Calculated properties

Task: estimate the PBE+D4 result for CdZnSSe (space group P3m1).
Answer: volume 24.2 Å³ per atom

Q: What does CHGNet 0.3.0 (machine-learned potential) give for C2 Hf1 Si1 (space group P63mc, No. 186) (uniaxially strained by +3% along [11-20])?
A: The volume is 12.8 Å³ per atom.

In the lab, BP (F-43m) shows a volume of 11.77 Å³/atom (diffraction).
Task: estimate the GFN1-xTB (tight binding) result for BP (space group P-6m2).
Answer: volume 15.9 Å³ per atom

Q: What does revPBE give for HfWMo2N4 (space group P2/m)?
A: The volume is 10.7 Å³ per atom.

Task: estimate the DFT (PBE) result for Y3AlN4 (space group C2/m).
Answer: volume 13.3 Å³ per atom

Task: estimate the DFT (PBE) result for Ru4GeSi3 (space group P21) (at 10 GPa).
Answer: volume 13.0 Å³ per atom

Task: estimate the CHGNet 0.3.0 (machine-learned potential) result for W4Mo3N7 (space group P-6m2) (-2.4% biaxial strain in the (11-20) plane).
Answer: volume 10.2 Å³ per atom

Task: estimate the r2SCAN meta-GGA result for Ge2 Se1 Te1 (space group Cm, No. 8) (uniaxially strained by +0.75% along [010]).
Answer: volume 26.1 Å³ per atom